Q: What does PBE give for CrFeB₂ (space group #109) (ε_[110] = +1%, uniaxial)?
A: The net spin moment is 0.49 Bohr magnetons per atom.

Q: What does PBE give for Ti₃MnNi₂Ge₃ (space group #38)?
A: The net spin moment is 0.13 Bohr magnetons per atom.

Q: What does PBE give for CoAgCu₂ (space group #12) (under biaxial strain of +3% in the (001) plane, other dimensions fixed)?
A: The net spin moment is 0.42 Bohr magnetons per atom.

Q: What does PBE+D3(BJ) give for VSnTe₄ (space group #156) (antiferromagnetic order between adjacent (10-10) planes)?
A: The net spin moment is 0.00 Bohr magnetons per atom.

Q: What does vdW-DF-cx give for Na5CoSO2 (space group P4/mmm)?
A: The net spin moment is 0.22 Bohr magnetons per atom.

Q: What does PW91 give for TiNb₃Co₄ (space group #123) (under biaxial strain of +2% in the (001) plane, other dimensions fixed)?
A: The net spin moment is 0.78 Bohr magnetons per atom.

Q: What does PBE+U give for bismuth nickel oxide (BiNiO₃) (space group #2)?
A: The net spin moment is 0.00 Bohr magnetons per atom.

Q: What does MS2 give for CuAl2-type CrSb2 (space group I4/mcm) (spins alternating (110) planes)?
A: The net spin moment is 0.00 Bohr magnetons per atom.
Experimentally, CrSb2 (I4/mcm) has a saturation moment per atom of 0.4 μB (saturation moment).

Task: estimate the LAK result for Mn₃SnC (space group #221) (under biaxial strain of +2% in the (001) plane, other dimensions fixed).
Answer: net spin moment 1.82 Bohr magnetons per atom
In the lab, unstrained Mn3SnC (cubic antiperovskite, Pm-3m) shows a saturation moment per atom of 0.234 μB (powder, 5 K, SQUID magnetization).

Q: What does PBEsol give for MnCu₃ (space group #65) (remark: not the ground state)?
A: The net spin moment is 0.89 Bohr magnetons per atom.

Task: estimate the r²SCAN+rVV10 result for CrBr2 (space group P-3m1) (at 3 GPa).
Answer: net spin moment 1.33 Bohr magnetons per atom

Q: What does LDA give for NiAs-type chromium monoantimonide (space group #194)?
A: The net spin moment is 1.33 Bohr magnetons per atom.

Q: What does PBEsol give for CrBiO₄ (space group #63)?
A: The net spin moment is 0.17 Bohr magnetons per atom.

Task: estimate the PBE+U result for LiFeBO₃ (space group #9).
Answer: net spin moment 0.67 Bohr magnetons per atom

Task: estimate the PBE+U result for Bi₂RuAlO₆ (space group #148).
Answer: net spin moment 0.09 Bohr magnetons per atom

Task: estimate the PBE result for NiPt (space group #221) (cell parameters taken from NiHg).
Answer: net spin moment 0.62 Bohr magnetons per atom
As measured, unstrained Ni0.5Pt0.5 (alloy, Fm-3m) has a saturation moment per atom of 0.22 μB (average moment per atom).